First-principles data

| formula | space group | system | functional | remark | result | experimental value |
|---|---|---|---|---|---|---|
| wurtzite zinc sulfide | P63mc, no. 186 | uniaxial [0001] strain of +2.25% | LDA+U | - | calculated smallest direct gap 2.252 eV | unstrained ZnS (2H, P63mc): band gap 3.91 eV (2 K, gap at Gamma) |
| wurtzite boron phosphide | P63mc, no. 186 | uniaxial [11-20] strain of +1.5% | LDA (VWN) | - | calculated smallest direct gap 2.527 eV | BP (F-43m): smallest direct gap 4.25 eV (film, photo- and electroreflectance) |
| ordered InP0.5As0.5 | P-4m2, no. 115 | ε_biax = +1.6% in the (110) plane, all other strains zero | GFN1-xTB (tight binding) | - | lowest optical phonon at the zone centre (negative if imaginary) 43.62 cm⁻¹ | - |
| Pb2NbTiO6 | P4/mmm, no. 123 | - | DFT-PBEsol | - | volume 12.7 Å³ per atom | - |
| zinc pyroarsenate | C2/m, no. 12 | under 3 GPa | GLLB-SC | - | hole mass (harmonic mean over directions) 1.907 m_e | - |
| ZnAu2Sb2 | I4/mmm, no. 139 | - | DFT-PBEsol | - | formation energy 0.18 eV per atom | - |
| PbSiC2 | P3m1, no. 156 | - | DFT-PBE | - | lattice constant a 3.407 Å; lattice constant c 5.710 Å; density 7.504 g/cm³; mean distance to the nearest neighbour 1.987 Å; shortest distance from Pb to its first shell of neighbours 2.195 Å; longest distance from Pb to its first shell of neighbours 2.327 Å | - |
| ordered PbSn0.5Ge0.5 | P-4m2, no. 115 | - | rVV10 | - | density of states within about 0.2 eV of the Fermi level 0.216 states/eV per atom; mean Fermi velocity 6.982 10⁵ m/s | - |
| Pb3ZrTi2O9 | P4mm, no. 99 | - | MACE-MPA-0 (machine-learned potential) | - | elastic constant C44 8.68 GPa; Poisson's ratio (Hill average) 0.335 | - |
| ordered CdSe0.5Te0.5 | P3m1, no. 156 | ε_biax = +3% in the (0001) plane, all other strains zero | DFT-PBE | without LO-TO splitting | highest zone-center phonon frequency 154 cm⁻¹ | - |
| InAlO3 | R32 | - | DFT-PBE | - | lattice constant a 5.234 Å; lattice constant c 13.76 Å; density 5.795 g/cm³; mean distance to the nearest neighbour 1.991 Å | - |
| SrGeMoO6 | P312, no. 149 | (11-20)-plane biaxial strain: -1.5% | PET-OMAD-S+D3(BJ) (machine-learned potential) | - | volume 12.8 Å³ per atom | - |
| AgAu3O2 | R-3m, no. 166 | - | PBE+U+D3(BJ) | - | elastic constant C13 65.55 GPa; elastic constant C33 89.51 GPa; elastic constant C44 4.17 GPa; Poisson's ratio (Hill average) 0.444; longitudinal speed of sound in a polycrystal 2.697 km/s; transverse speed of sound in a polycrystal 0.856 km/s | - |
| AuCuHgI4 | P222, no. 16 | lattice fixed to that of AgCuHgI4 | HSEsol | - | calculated band gap 1.31 eV | - |
| Li3PbGaTe4 | P-43m, no. 215 | - | BLYP | - | volume 34.6 Å³ per atom | - |
| ZrMoCu6 | Pmm2, no. 25 | - | DFT-PBE | - | volume 13.8 Å³ per atom | - |
| HfZr4WN6 | Pm | - | MACE-MPA-0 (machine-learned potential) | - | bulk modulus 266 GPa | - |
| ordered Hg0.5Cd0.5S0.5Te0.5 | P3m1, no. 156 | uniaxial [11-20] strain of +1.5% | PET-OMAD-S (machine-learned potential) | - | lowest optical phonon at the zone centre (negative if imaginary) 20.40 cm⁻¹ | - |
| 4H-silicon carbide | - | uniaxial [11-20] strain of +1% | MACE-MPA-0 (machine-learned potential) | - | energy relative to the unstrained cell 1.340 meV/atom; uniaxial stress, positive in tension 4.053 GPa | - |
| TiTaRu2 | P4/mmm, no. 123 | uniaxial [001] strain of +0.5% | SevenNet-l3i5 (machine-learned potential) | - | volume 15.3 Å³ per atom | - |
| Cu6GaBi | Pmm2, no. 25 | - | DFT-r2SCAN | - | formation energy 0.09 eV per atom | - |
| titanium | P6/mmm, no. 191 | - | DFT-PBEsol | - | longitudinal speed of sound in a polycrystal 6.543 km/s; transverse speed of sound in a polycrystal 3.649 km/s; elastic Debye temperature 475.4 K | Ti (P63/mmc): longitudinal speed of sound 6071 m/s, transverse speed of sound 3.125 km/s (polycrystal, 295 K); Ti (hcp, P63/mmc): Debye temperature 420 K (determined near 4 K) |
| HfNiGe2 | Pmc21 | - | DFT (LDA) | - | calculated band gap 0.00 eV | - |
| barium aluminum niobate | P4/mmm, no. 123 | - | r2SCAN+D3(BJ)-ATM | - | lowest optical phonon at the zone centre (negative if imaginary) 41.03 cm⁻¹ | - |